{"compound": "epsilon-TaN", "space_group": "P-62m, hexagonal", "method": "DFT (LDA)", "mean atomic volume [Å3/atom]": 11.0, "experimental value": "volume = 11.34 Å³/atom (diffraction)"}